DFT results

1. CuPt-ordered Ga2PAs (space group R3m): DFT (PBE) (remark: without LO-TO splitting) highest zone-center phonon frequency 337 cm-1
2. ordered W0.5Mo0.5N (space group P-6m2), -1% biaxial strain in the (0001) plane: PET-MAD-S 1.6 (machine-learned potential) (remark: without LO-TO splitting) highest zone-center phonon frequency 481 cm-1
3. HfSi5N8 (space group I-4): GFN1-xTB (tight binding) (remark: without LO-TO splitting) highest zone-center phonon frequency 855 cm-1
4. InGaSb2 (space group Cm): PET-MAD-S 1.6 (machine-learned potential) (remark: without LO-TO splitting) highest zone-center phonon frequency 210 cm-1
5. ferroelectric LiNbO3 (space group R3c): DFT (PBE) (remark: without LO-TO splitting) highest zone-center phonon frequency 855 cm-1; vs experimental value: LiNbO3 (R-3): highest zone-centre phonon 738 cm⁻¹ (powder, Raman scattering)
6. cerium ruthenium silicide CeRu2Si2 (space group I4/mmm), -1% biaxial strain in the (001) plane: DFT (r2SCAN) (remark: without LO-TO splitting) highest zone-center phonon frequency 403 cm-1
7. aluminum nitride AlN (space group F-43m), on the lattice of GaN: LAK (remark: without LO-TO splitting) highest zone-center phonon frequency 567 cm-1; vs experimental value: AlN (F-43m): highest zone-centre phonon 646 cm⁻¹ (film, infrared spectroscopic ellipsometry)
8. Fe-Mn-Pd-Ni compound Fe2MnPdNi4 (space group Pmmm): PET-OMat-S (machine-learned potential) (remark: not the ground state; without LO-TO splitting) highest zone-center phonon frequency 274 cm-1
9. NaInF4 (space group R-3m): PET-MAD-S 1.6 (machine-learned potential) (remark: without LO-TO splitting) highest zone-center phonon frequency 490 cm-1
10. ordered NiSi0.25Ge0.75 (space group Pmn21): PET-OMat-S (machine-learned potential) (remark: without LO-TO splitting) highest zone-center phonon frequency 362 cm-1
11. ordered InAs0.5P0.5 (space group P-4m2): DFT (PBEsol) (remark: without LO-TO splitting) highest zone-center phonon frequency 299 cm-1
12. Ga2AlP2As (space group P3m1): GFN1-xTB (tight binding) (remark: without LO-TO splitting) highest zone-center phonon frequency 398 cm-1
13. cubic WO3, +2.4% uniaxial strain along [111]: DFT (r2SCAN) (remark: without LO-TO splitting) highest zone-center phonon frequency 607 cm-1
14. La-Pt-Al compound LaPtAl3 (space group I4mm): DFT (PBEsol) (remark: without LO-TO splitting) highest zone-center phonon frequency 349 cm-1
15. ordered Sn0.5Ge2.5N4 (space group I-4): PET-MAD-S 1.6 (machine-learned potential) (remark: without LO-TO splitting) highest zone-center phonon frequency 849 cm-1
16. NbW (space group Pm-3m): DFT (PBE) (remark: without LO-TO splitting) highest zone-center phonon frequency 228 cm-1